DFT results

With WC, we obtain for In1 La2 O6 Sc1 [No. 14] a theoretical smallest direct gap of 3.592 eV.
With r2SCAN, we obtain for Ag2 Nb1 Ti3 W2 [No. 25] (at 3 gigapascals) a volume of 16.4 Å³/atom.
With PET-MAD-S 1.6+D3(BJ) (machine-learned potential), we obtain for Sn2Cd2Se3Te [C2/m] a bulk modulus of 55 GPa.
With HSE06@PBE, we obtain for Ca2BiSbO6 [C2/m] a theoretical band gap of 3.29 eV.
Calculations on SrPd2In [Pmmn] with r2SCAN yield a density of states within about 0.2 eV of the Fermi level of 0.345 states/eV per atom and an energy relative to the P63/mmc structure of -2.23 meV/atom.
With rSCAN, we obtain for Cu1 F6 Ga1 Rb1 [No. 149] a net moment of 0.11 μB/atom.
With r2SCAN, we obtain for In5Ga2N7 [R3m] a shear modulus (Hill average) of 62.43 GPa, a Young's modulus (Hill average) of 164.5 GPa, an elastic constant C11 of 247.5 GPa, an elastic constant C12 of 102.7 GPa and an elastic constant C13 of 88.68 GPa.
With r2SCAN, we obtain for Hg3 Mg2 S1 Se1 Te3 [No. 20] (at the lattice parameters of Mg2Cd3SeSTe3) a mean electron mass of 0.09 m_e.
With r2SCANh, we obtain for Al4PAsBiSb [Pm] a theoretical band gap of 1.14 eV.
With PBEsol, we obtain for As1 Rb2 Tl1 [No. 38] (at the lattice parameters of Cs2TlAs) an elastic Debye temperature of 108.6 K.
Calculations on Ag2 Ba2 S1 Se4 Zr1 [No. 8] with GW (G0W0 from r2SCAN) yield a theoretical smallest direct gap of 1.347 eV.
With LDA, we obtain for Ag3 Hf1 Rh1 Ti1 [No. 99] a net moment of 0.07 μB/atom.
With rev-vdW-DF2, we obtain for Pt5Sn2 [P4/mmm] (remark: doubtful: it includes the strain energy of another functional's geometry) an energy of formation of -0.36 eV/atom.
Calculations on Cu2 Fe1 Pd8 [No. 12] (biaxially strained by +2% in the (001) plane) with HISS yield a theoretical band gap of 0.00 eV.
With r2SCAN-L, we obtain for Al3 Ir1 Nb2 [No. 194] (remark: doubtful: it includes the strain energy of another functional's geometry) an energy of formation of -0.67 eV/atom.
With PBEsol, we obtain for Hg2 Pb2 S1 Se3 [No. 160] an energy of formation of -0.23 eV/atom.
With WC, we obtain for CsCl-type TiRu a density of states within about 0.2 eV of the Fermi level of 0.266 states/eV per atom and a mean Fermi velocity of 6.784 10⁵ m/s.
With PBEsol, we obtain for Bi1 Ca2 Ga1 S5 [No. 36] (at 6 gigapascals) a volume of 20.0 Å³/atom.
With LDA, we obtain for 1T-ZrTe2 [No. 164] (uniaxial [11-20] strain of +2%, laterally clamped) a density of states within about 0.2 eV of the Fermi level of 0.304 states/eV per atom and a mean Fermi velocity of 4.097 10⁵ m/s.
With r2SCAN, we obtain for Mg1 Pb1 Se2 Sn3 Te3 [No. 38] (biaxially strained by +1% in the (001) plane) a mean in-plane stress, positive in tension of 1.139 GPa.
With r2SCAN, we obtain for Cu14 Ge1 Mn1 [No. 123] an elastic constant C13 of 137.1 GPa, an elastic constant C33 of 180.6 GPa, an elastic constant C44 of 81.30 GPa, a largest spin moment on one atom of 4.059 μB, a Poisson's ratio (Hill average) of 0.360 and a longitudinal speed of sound in a polycrystal of 4.908 km/s.
Calculations on C6 Si5 Zr1 [No. 115] with HLE17 yield a hole mass (harmonic mean over directions) of 0.703 m_e.
Calculations on Co4VGe [Pmc21] with WC (remark: doubtful: the cells may differ in a second way, such as a distortion that only some of them made, so their differences needn't come from the stated change) yield a largest spin moment on one atom of 0.540 μB.
Calculations on Cu1 Li7 [No. 65] with HISS (remark: doubtful) yield a density of states within about 0.2 eV of the Fermi level of 0.363 states/eV per atom.
With PBEsol, we obtain for Bi1 Hf2 Na1 O6 [No. 12] (at the lattice parameters of NaBiTi2O6) a theoretical smallest direct gap of 2.923 eV.
Calculations on Cd1 Po1 [No. 216] with r2SCAN yield a density of 6.935 g/cm³, a mean distance to the nearest neighbour of 2.924 Å, a lattice constant a of 6.752 Å and a mean distance from the Cd site to its 4 nearest neighbours of 2.924 Å. In experiments on it, the density is 7.2 g/cm³ (sphalerite) and a = 6.665 Å (sphalerite, 298 K).
Calculations on Mg1 Na1 Rb1 Te2 [No. 119] with PBEsol yield an elastic constant C33 of 28.41 GPa, an elastic constant C44 of 3.58 GPa, a Poisson's ratio (Hill average) of 0.313, a longitudinal speed of sound in a polycrystal of 2.675 km/s, a transverse speed of sound in a polycrystal of 1.395 km/s and an elastic Debye temperature of 143.5 K.
With revM06, we obtain for N1 Nb1 O2 Sr1 [No. 46] a theoretical band gap of 4.60 eV. Experiment gives N1 Nb1 O2 Sr1 (alloy, I4/mcm) a band gap of 1.9 eV (optical absorption edge).
With HSE06+D3, we obtain for C16H4Cl4N4 [No. 2] (at 4 gigapascals) a volume of 10.8 Å³/atom. When C16H4Cl4N4 (P-1) at ambient pressure is measured, the volume is 12.89 Å³/atom (296 K, diffraction).
Calculations on Sr2CuGa [R3m] with MS-B86bl yield a theoretical band gap of 0.00 eV.
With PBEsol, we obtain for Ga1 K3 P2 [No. 15] a theoretical smallest direct gap of 1.474 eV.
Calculations on Cu4 Zn3 [No. 71] (at 5 gigapascals) with PET-OMAD-S (machine-learned potential) yield a volume of 11.7 Å³/atom.